Simulation summary

Calculations on PtSnO4(CO2) (Pmn21) (no spin) with r²SCAN+rVV10 yield a V/N of 12.0 Å3/atom. With r²SCAN+rVV10, we obtain for orthorhombic C2In (Immm, No. 71) a V/N of 16.8 Å3/atom. Calculations on monoclinic AuGaO5Si (C2/m, No. 12) with DFT-r2SCAN yield a V/N of 11.6 Å3/atom. With DFT-r2SCAN, we obtain for monoclinic BO6PdTa (P2/m, No. 10) a V/N of 10.2 Å3/atom. Calculations on La2TiS5 (Pnma) (no spin) with r²SCAN+rVV10 yield a V/N of 20.9 Å3/atom. Calculations on cubic CoFe4O8Zn (F-43m, No. 216) with r²SCAN+U yield a V/N of 10.8 Å3/atom. With r²SCAN+U, we obtain for monoclinic CF2Mg2O3 (C2/c, No. 15) a V/N of 9.8 Å3/atom. Calculations on monoclinic As3ScSe6 (P21/m, No. 11) with r²SCAN+rVV10 yield a V/N of 24.9 Å3/atom. Calculations on CaTiVCoCu (Cmcm) with DFT-r2SCAN yield a V/N of 19.5 Å3/atom. With r²SCAN+rVV10, we obtain for Al2Se3 (Pmmn) (no spin) a V/N of 25.9 Å3/atom. In experiments on Al2Se3 (Cc), the volume is 24.63 Å³/atom (diffraction). Calculations on hexagonal NiSiY (P-6m2, No. 187) with DFT-r2SCAN yield a V/N of 18.2 Å3/atom. With r²SCAN+rVV10, we obtain for tetragonal O5Sc2Sn2 (P4bm, No. 100) a V/N of 14.4 Å3/atom. Calculations on CaB2C2 (P4/mbm) with r²SCAN+rVV10 yield a V/N of 10.6 Å3/atom. With r²SCAN+rVV10, we obtain for hexagonal As3CoMo2 (P63/mmc, No. 194) a V/N of 15.2 Å3/atom. With DFT-r2SCAN, we obtain for cubic O3RbSb (Pn-3, No. 201) a V/N of 15.5 Å3/atom. With HSE06+D3, we obtain for orthorhombic CdTe (Pbam, No. 55) a V/N of 32.9 Å3/atom. When CdTe (F-43m) is measured, the volume is 34.01 Å³/atom (diffraction). Calculations on tetragonal BaMn2O4 (I41/a, No. 88) with r²SCANh yield a V/N of 13.7 Å3/atom. Calculations on tetragonal Fe2MnV3 (P4/mmm, No. 123) with DFT-r2SCAN yield a V/N of 13.1 Å3/atom. With DFT-r2SCAN, we obtain for cubic Cu3O4 (Fm-3m, No. 225) a V/N of 12.5 Å3/atom. Calculations on monoclinic Fe3Se4 (C2/m, No. 12) with DFT-r2SCAN yield a V/N of 20.6 Å3/atom. As measured, it has a volume of 17.70 Å³/atom (diffraction). Calculations on trigonal Mn2PtSrTe6 (P-3m1, No. 164) with DFT-r2SCAN yield a V/N of 29.0 Å3/atom. With DFT-r2SCAN, we obtain for TiIrP (P63mc) a V/N of 14.7 Å3/atom. With DFT-r2SCAN, we obtain for trigonal Co3Fe2Si (P-3m1, No. 164) a V/N of 11.2 Å3/atom. With r²SCAN+rVV10, we obtain for orthorhombic O8Pb5Ti (Cccm, No. 66) a V/N of 17.1 Å3/atom. Calculations on orthorhombic MnO2Sr (Pnma, No. 62) with r²SCAN+U yield a V/N of 13.8 Å3/atom. With DFT-r2SCAN, we obtain for orthorhombic Si3SrW5 (Cmmm, No. 65) a V/N of 19.3 Å3/atom. Calculations on trigonal Sb2Se5W (P312, No. 149) with r²SCAN+rVV10 yield a V/N of 25.5 Å3/atom. Calculations on TiGe2O6 (Pnnm) with r²SCAN+U yield a V/N of 9.7 Å3/atom. Calculations on monoclinic La2MgO6Sn (P21/c, No. 14) with DFT-HSE06 yield a V/N of 12.9 Å3/atom. Calculations on orthorhombic ClN3 (Pbcm, No. 57) with HSE06+D3 yield a V/N of 20.5 Å3/atom. Calculations on orthorhombic GaS2 (Ima2, No. 46) with r²SCAN+rVV10 yield a V/N of 22.6 Å3/atom. Calculations on PtSnSe3 (Pnma) with rev-vdW-DF2 yield a V/N of 23.3 Å3/atom.